Simulation summary

## PbZn3Ni36O40 (space group P-1)
hybrid DFT (HSE06) results
remark: the magnetic order is undecided
maximum magnetic moment on an individual atom: 1.69 Bohr magnetons
J_s: 0.12 T
ferromagnetic stabilization energy relative to the lowest competing magnetic order: -88 meV per magnetic atom

## Ti7RuS24 (space group P1)
r2SCAN+rVV10 results
maximum magnetic moment on an individual atom: 0.95 Bohr magnetons
J_s: 0.04 T

## Y12Ni6In (space group Im-3)
r2SCAN+rVV10 results
remark: the magnetic order is undecided
maximum magnetic moment on an individual atom: 0.08 Bohr magnetons
J_s: 0.05 T
absolute spin polarisation at the Fermi level: 6 %

## Gd5Y3O12 (space group I2_12_12_1)
r2SCAN+rVV10 results
remark: the magnetic order is undecided
maximum magnetic moment on an individual atom: 6.85 Bohr magnetons
J_s: 0.27 T
ferromagnetic stabilization energy relative to the lowest competing magnetic order: -4 meV per magnetic atom

## CuMoO4-III (space group P-1)
DFT (r2SCAN) results
maximum magnetic moment on an individual atom: 0.65 Bohr magnetons
J_s: 0.00 T
ferromagnetic stabilization energy relative to the lowest competing magnetic order: -22 meV per magnetic atom

## Bi2Mn13Al4Ge2O28 (space group C2/m)
r2SCAN+U results
remark: the magnetic order is undecided
maximum magnetic moment on an individual atom: 4.31 Bohr magnetons
J_s: 0.10 T
ferromagnetic stabilization energy relative to the lowest competing magnetic order: -44 meV per magnetic atom

## Cr2P5O16 (space group P2/c)
DFT (r2SCAN) results
remark: the magnetic order is undecided
maximum magnetic moment on an individual atom: 2.07 Bohr magnetons
J_s: 0.19 T
ferromagnetic stabilization energy relative to the lowest competing magnetic order: 0.0 meV per magnetic atom

## HoZrSb (space group I4/mmm)
r2SCAN+rVV10 results
remark: 4f moments left out; the magnetic order is undecided
maximum magnetic moment on an individual atom: 0.04 Bohr magnetons
J_s: 0.03 T
absolute spin polarisation at the Fermi level: 8 %
ferromagnetic stabilization energy relative to the lowest competing magnetic order: 0.0 meV per magnetic atom
measured: ordered moment 5.11 μB (for Ho, at 2 K, by neutron diffraction)

## Zn4Fe4Rh3TiO16 (space group P-1)
r2SCAN+U results
maximum magnetic moment on an individual atom: 4.00 Bohr magnetons
J_s: 0.00 T
ferromagnetic stabilization energy relative to the lowest competing magnetic order: -6 meV per magnetic atom

## HfMn3Pd12 (space group P4/mmm)
DFT (r2SCAN) results
remark: the magnetic order is undecided
maximum magnetic moment on an individual atom: 4.21 Bohr magnetons
J_s: 0.00 T
absolute spin polarisation at the Fermi level: 0.00 %
ferromagnetic stabilization energy relative to the lowest competing magnetic order: -4 meV per magnetic atom

## Ca2Mn3O8 (space group C2/m)
hybrid DFT (HSE06) results
maximum magnetic moment on an individual atom: 2.61 Bohr magnetons
J_s: 0.00 T
ferromagnetic stabilization energy relative to the lowest competing magnetic order: -8 meV per magnetic atom
measured: ordered moment 2 μB (for Mn, 4 K, neutron powder diffraction)

## Sc2IrO6 (space group P321)
DFT (r2SCAN) results
maximum magnetic moment on an individual atom: 1.15 Bohr magnetons
J_s: 0.00 T
ferromagnetic stabilization energy relative to the lowest competing magnetic order: -54 meV per magnetic atom

## ZrFe3 (space group P6_3/mmc)
DFT (r2SCAN) results
maximum magnetic moment on an individual atom: 2.67 Bohr magnetons
J_s: 1.23 T
absolute spin polarisation at the Fermi level: 2 %
ferromagnetic stabilization energy relative to the lowest competing magnetic order: 79 meV per magnetic atom

## Mg4Ti5NbO16 (space group P1)
r2SCANh results
maximum magnetic moment on an individual atom: 0.52 Bohr magnetons
J_s: 0.00 T
ferromagnetic stabilization energy relative to the lowest competing magnetic order: -2 meV per magnetic atom

## Tm3Co2Si3 (space group Cmcm)
DFT (r2SCAN) results
remark: 4f moments left out
maximum magnetic moment on an individual atom: 1.05 Bohr magnetons
J_s: 0.00 T
absolute spin polarisation at the Fermi level: 0.00 %
ferromagnetic stabilization energy relative to the lowest competing magnetic order: -5 meV per magnetic atom

## FeGeAsO6 (space group P-31c)
hybrid DFT (HSE06) results
maximum magnetic moment on an individual atom: 4.14 Bohr magnetons
J_s: 0.00 T
ferromagnetic stabilization energy relative to the lowest competing magnetic order: -18 meV per magnetic atom

## Bi8In4CrNb3O28 (space group P1)
DFT (r2SCAN) results
remark: the magnetic order is undecided
maximum magnetic moment on an individual atom: 0.82 Bohr magnetons
J_s: 0.02 T
ferromagnetic stabilization energy relative to the lowest competing magnetic order: 0.0 meV per magnetic atom

## Sr2GaMoO6 (space group I4/m)
r2SCAN+U results
maximum magnetic moment on an individual atom: 0.51 Bohr magnetons
J_s: 0.00 T
ferromagnetic stabilization energy relative to the lowest competing magnetic order: -7 meV per magnetic atom

## FeAl8Si7O28 (space group P1)
DFT (r2SCAN) results
remark: the magnetic order is undecided
maximum magnetic moment on an individual atom: 2.93 Bohr magnetons
J_s: 0.10 T
ferromagnetic stabilization energy relative to the lowest competing magnetic order: 0.0 meV per magnetic atom

## CaMnGe2O6 (space group C2/c)
r2SCAN+U+rVV10 results
maximum magnetic moment on an individual atom: 4.20 Bohr magnetons
J_s: 0.00 T
ferromagnetic stabilization energy relative to the lowest competing magnetic order: -10 meV per magnetic atom
measured: ordered moment 4.17 μB (for Mn, 2 K, neutron powder diffraction)

## HfCo4Ge2 (space group P42/mnm)
DFT (r2SCAN) results
maximum magnetic moment on an individual atom: 1.67 Bohr magnetons
J_s: 0.79 T
absolute spin polarisation at the Fermi level: 27 %
ferromagnetic stabilization energy relative to the lowest competing magnetic order: 54 meV per magnetic atom

## LiCoPO4 (space group Cc)
r2SCAN+U results
maximum magnetic moment on an individual atom: 2.54 Bohr magnetons
J_s: 0.00 T
ferromagnetic stabilization energy relative to the lowest competing magnetic order: -1 meV per magnetic atom
measured: LiCoPO4 (olivine, Pnma): ordered moment 3.35 μB (for Co); LiCoPO4 (olivine, orthorhombic, Pnma): saturation moment per atom 0.5143 μB (along b, pulsed-field magnetization)

## Mo2(PO4)(P2O7) (space group C2)
r2SCAN+U results
maximum magnetic moment on an individual atom: 1.66 Bohr magnetons
J_s: 0.00 T
ferromagnetic stabilization energy relative to the lowest competing magnetic order: -11 meV per magnetic atom

## FeSn(BO3)2 (space group R-3)
r2SCAN+U results
maximum magnetic moment on an individual atom: 3.52 Bohr magnetons
J_s: 0.00 T
ferromagnetic stabilization energy relative to the lowest competing magnetic order: -1 meV per magnetic atom

## CaMn2F6 (space group I4/mmm)
r2SCAN+U results
maximum magnetic moment on an individual atom: 4.42 Bohr magnetons
J_s: 0.00 T
ferromagnetic stabilization energy relative to the lowest competing magnetic order: -5 meV per magnetic atom

## TiVO4 (space group C222_1)
r2SCAN+U results
maximum magnetic moment on an individual atom: 0.81 Bohr magnetons
J_s: 0.17 T
ferromagnetic stabilization energy relative to the lowest competing magnetic order: 1 meV per magnetic atom

## Ti5Co2Zn4 (space group I4/mmm)
DFT (r2SCAN) results
remark: the magnetic order is undecided
maximum magnetic moment on an individual atom: 1.40 Bohr magnetons
J_s: 0.00 T
absolute spin polarisation at the Fermi level: 0.00 %
ferromagnetic stabilization energy relative to the lowest competing magnetic order: -14 meV per magnetic atom

## MnNi4 (space group I4/m)
r2SCAN+rVV10 results
maximum magnetic moment on an individual atom: 3.53 Bohr magnetons
J_s: 1.37 T
absolute spin polarisation at the Fermi level: 57 %
ferromagnetic stabilization energy relative to the lowest competing magnetic order: 56 meV per magnetic atom
measured: Ni0.8Mn0.2 (alloy): ordered moment 0.98 μB (for Mn, 96 K, in 20 kOe field, neutron diffuse scattering), saturation moment per atom 0.43 μB (96 K, at elevated temperature, not extrapolated to 0 K, magnetization)

## Lu12CoTa3O28 (space group P1)
DFT (r2SCAN) results
remark: the magnetic order is undecided
maximum magnetic moment on an individual atom: 1.24 Bohr magnetons
J_s: 0.00 T

## Na3Sr9Rh2 (space group P-3m1)
DFT (r2SCAN) results
remark: the magnetic order is undecided
maximum magnetic moment on an individual atom: 0.02 Bohr magnetons
J_s: 0.01 T
absolute spin polarisation at the Fermi level: 2 %

## Fe19Si12O48 (space group P-1)
r2SCAN+U results
maximum magnetic moment on an individual atom: 4.00 Bohr magnetons
J_s: 0.03 T
ferromagnetic stabilization energy relative to the lowest competing magnetic order: -58 meV per magnetic atom

## Gd2NiPtO6 (space group P2_1/c)
DFT (r2SCAN) results
remark: the magnetic order is undecided
maximum magnetic moment on an individual atom: 6.85 Bohr magnetons
J_s: 1.60 T
ferromagnetic stabilization energy relative to the lowest competing magnetic order: 0.0 meV per magnetic atom